First-principles data

| Compound | Functional | Volume [Å³/atom] | experimental value |
|---|---|---|---|
| cubic ZrOS | r²SCAN | 15.6 | volume 15.40 Å³/atom (diffraction) |